## Cd2ZnS3 in I-4m2, +3% uniaxial strain along [100]
Stillinger-Weber (force field) results
atomic volume: 23.3 Å^3/atom

## ordered Cd$_{2}$Sn$_{0.5}$Si$_{0.5}$O$_{4}$ in I$\bar{4}$, No. 82, [001] axis strained uniaxially by -0.75%
GGA-PBEsol results
E$_{strained}$ − E$_{unstrained}$: 0.242 meV per atom
applied uniaxial stress (σ > 0 for tension): -0.374 GPa

## CsLiMoSe$_{4}$ in F$\bar{4}$3m, No. 216
LDA+U results
calculated band gap: 1.00 eV

## ZrSSe in P63mc, on the lattice of MoSSe
PBE+D3(BJ) results
⟨d$_{NN}$⟩: 2.532 angstrom
average Zr-site bond length (6 nearest neighbors): 2.566 angstrom

## Fe2PCl, sheet
GGA-PBEsol results
remark: doubtful
work function Φ: 5.49 eV

## CdHgSeTe in P3m1
DFT-LDA results
atomic volume: 29.9 Å^3/atom

## vanadium(III) nitride in P6$_{3}$/mmc, No. 194, (0001) biaxial strain, ε = -0.5%
PET-OMat-S (machine-learned potential) results
minimum optical phonon frequency ω$_{min}$ at the Γ point (imaginary modes negative): 263.0 cm⁻¹

## ordered Sn$_{0.25}$Ge$_{0.25}$Si$_{0.5}$O$_{2}$ in C2, No. 5, [100] axis strained uniaxially by +0.8%
r²SCAN results
calculated band gap: 4.11 eV

## KCdI$_{3}$ in Pm$\bar{3}$m, No. 221, at a pressure of 2 GPa
r²SCAN results
atomic volume: 38.9 Å^3/atom

## InGa$_{2}$Al$_{3}$N$_{6}$ in Cm, No. 8, (010) biaxial strain, ε = +2.4%
PBE+D3 results
remark: doubtful
hole conductivity effective mass (directional harmonic mean): 0.604 m0

## Na$_{2}$ScBiSb in P4/nmm, No. 129
PET-OMat-S (machine-learned potential) results
minimum optical phonon frequency ω$_{min}$ at the Γ point (imaginary modes negative): -116.8 cm⁻¹

## w-BN in P63mc
GW (G0W0 from PBE) results
calculated lowest direct bandgap: 10.26 eV
measured: BN (hexagonal (layered), P63/mmc): smallest direct gap = 6.42 eV (film, 300 K, photocurrent excitation spectroscopy)

## AuI in P42/ncm
r²SCAN+D3(BJ) results
K$_{0}$: 16 GPa
measured: bulk modulus = 18.1 GPa (295 K, synchrotron powder XRD in a diamond-anvil cell to 3.3 GPa)

## ordered Hf$_{0.5}$Zr$_{0.5}$O$_{2}$ in I4$_{1}$/a, No. 88, [001] axis strained uniaxially by +2.4%
PET-OMat-S (machine-learned potential) results
E$_{strained}$ − E$_{unstrained}$: 4.792 meV per atom
applied uniaxial stress (σ > 0 for tension): 5.322 GPa

## ordered W$_{0.5}$Mo$_{0.5}$N in Pmm2, No. 25
SevenNet-0 (machine-learned potential) results
modulus of rigidity (Hill average): 90.12 GPa
Hill Young's modulus E$_{H}$: 248.1 GPa
Poisson's ratio (Hill): 0.376
longitudinal sound velocity v$_{l}$ (polycrystalline): 6.087 km s⁻¹
transverse elastic wave velocity in the polycrystal: 2.710 km s⁻¹
Θ$_{D}$ (elastic): 416.9 K

## indium(II) telluride in P6$_{3}$/mmc, No. 194
GGA-PBE results
ρ: 6.468 g/cm^3
⟨d$_{NN}$⟩: 3.150 angstrom
unit cell dimension a: 4.328 angstrom
cell length c: 7.672 angstrom
shortest interatomic distance involving In: 3.150 angstrom
measured: InTe (tetragonal, I4/mcm): density = 6.29 g/cm³